Calculated properties

CaFe2O4-type NaMn<sub>2</sub>O<sub>4</sub> | PBE+U | unit cell dimension a 9.005 Å | unit-cell parameter b 2.910 Å | cell parameter along the c axis 11.38 Å [measured: a = 8.861, b = 2.841, c = 11.197 Å (1.5 K, neutron powder diffraction, on the paper's own axes)]